Cs2Na2ZrS3Se [No. 1] (on the lattice of Cs2Ag2ZrS3Se) was studied in GGA-PBEsol (remark: without LO-TO splitting), where its highest-frequency Γ mode without LO–TO splitting equals 399 1/cm. kesterite Cu2ZnSnSe4 [No. 82] (-3% uniaxial strain along [001]) was studied in GGA-PBEsol (remark: without LO-TO splitting), where its highest-frequency Γ mode without LO–TO splitting equals 222 1/cm. Experiment gives unstrained Cu2ZnSnSe4 (I-4) a highest zone-centre phonon of 236 cm⁻¹ (powder, Raman). the calcium indium sulfide Ca2In2S5 [No. 164] (+1.6% biaxial strain in the (0001) plane) was studied in vdW-DF2 (remark: without LO-TO splitting), where its highest-frequency Γ mode without LO–TO splitting equals 361 1/cm. Within MACE-MPA-0 (machine-learned potential), the lithium iridium selenide LiIrSe2 [No. 164] (remark: without LO-TO splitting) is found to have a highest-frequency Γ mode without LO–TO splitting of 217 1/cm. Pb5SSe2Te2 [No. 160] was studied in GGA-PBEsol (remark: without LO-TO splitting), where its highest-frequency Γ mode without LO–TO splitting equals 193 1/cm. CoPtCu10 [C2/m] (at 1.5 GPa) was studied in MACE-MPA-0 (machine-learned potential) (remark: without LO-TO splitting), where its highest-frequency Γ mode without LO–TO splitting equals 246 1/cm. Within GGA-PBEsol, the yttrium oxide YO2 [No. 12] (remark: without LO-TO splitting) is found to have a highest-frequency Γ mode without LO–TO splitting of 887 1/cm. NaCl-type InTe (-3% uniaxial strain along [111]) was studied in N12 (remark: without LO-TO splitting), where its highest-frequency Γ mode without LO–TO splitting equals 78 1/cm. Within r²SCAN, cubic ThO2 (-2.25% uniaxial strain along [111]) (remark: without LO-TO splitting) is found to have a highest-frequency Γ mode without LO–TO splitting of 461 1/cm. In experiments on unstrained ThO2 (Fm-3m), the highest zone-centre phonon is 465.7 cm⁻¹ (Raman). Within GGA-PBEsol, intermetallic AgInAu2Sn2 [No. 160] (remark: without LO-TO splitting) is found to have a highest-frequency Γ mode without LO–TO splitting of 149 1/cm. Within CHGNet 0.3.0 (machine-learned potential), anti-ThCr2Si2-type Gd2BiO2 (-1% biaxial strain in the (001) plane) (remark: without LO-TO splitting) is found to have a highest-frequency Γ mode without LO–TO splitting of 437 1/cm. B4 MgSe (-2.4% biaxial strain in the (10-10) plane) was studied in GGA-PBEsol (remark: without LO-TO splitting), where its highest-frequency Γ mode without LO–TO splitting equals 294 1/cm. intermetallic TaNiCuAl [No. 216] was studied in r²SCAN (remark: without LO-TO splitting), where its highest-frequency Γ mode without LO–TO splitting equals 292 1/cm. NbPt [Amm2] (+1% uniaxial strain along [001], other dimensions held) was studied in GGA-PBEsol (remark: without LO-TO splitting), where its highest-frequency Γ mode without LO–TO splitting equals 217 1/cm. AgIn2AsTe2 [No. 119] was studied in GGA-PBEsol (remark: without LO-TO splitting), where its highest-frequency Γ mode without LO–TO splitting equals 203 1/cm. Within SG4, CdSc2Ag [P4/mmm] (on the lattice of CdY2Ag) (remark: without LO-TO splitting) is found to have a highest-frequency Γ mode without LO–TO splitting of 152 1/cm.